Computed values

In2GaAl3N6 [P3m1]
functional: PBE
me*: 0.17 m₀

Cu1 N2 Rb1 Ta1 [P-4m2, #115]
functional: SCAN
DOS within ~0.2 eV of EF: 0.548 states/eV per atom

NiAs-type manganese monoantimonide [P63/mmc, #194], -2% biaxial strain in the (0001) plane
functional: PBE
volume per atom: 20 Å3/atom
experimental value: unstrained MnSb (P63/mmc): volume 21.26 Å³/atom (diffraction)

S3 Te1 W2 [Imm2, #44]
functional: B3LYP
calculated smallest valence-to-conduction band gap at the same k-point: 1.524 eV

Cd4Hg2STe5 [P3m1], -2% uniaxial strain along [0001]
functional: LDA
calculated band gap Eg: 0.0 eV

GeSe [P63/mmc]
functional: r²SCAN+rVV10
remark: doubtful: it includes the strain energy of another functional's geometry
formation energy per atom: -0.1 eV atom⁻¹
experimental value: GeSe (Pnma): formation enthalpy -50.3 kJ/mol, or -0.26066 eV/atom (298.15 K)

Bi1 Ge1 Sb3 Te7 [P3m1, #156]
functional: LDA
lowest optical phonon frequency at Γ (imaginary shown as negative): 19.96 cm⁻¹

Li1 O4 W2 [Fd-3m, #227], at 9 GPa
functional: PBEsol
DOS within ~0.4 eV of EF: 0.368 states/eV per atom

Ta2Fe3Ga [P63/mmc]
functional: WC
net spin moment: 0.7 μ_B/atom

As1 O7 Sb1 Zn2 [C2/m, #12]
functional: PBEsol
me*: 0.26 m₀

magnesium aluminium oxide [Imma, #74], +2.4% biaxial strain in the (010) plane
functional: PBE+D3(BJ)
calculated band gap Eg: 4.2 eV

Ag1 Pt1 [P-6m2, #187], +1.5% uniaxial strain along [0001]
functional: r²SCAN
DOS within ~0.2 eV of EF: 0.376 states/eV per atom
mean magnitude of the group velocity on the Fermi surface: 9.230 10⁵ m/s
strain-induced change in total energy: 2.084 meV per atom
stress along the uniaxial loading direction (positive for tension): 2.959 GPa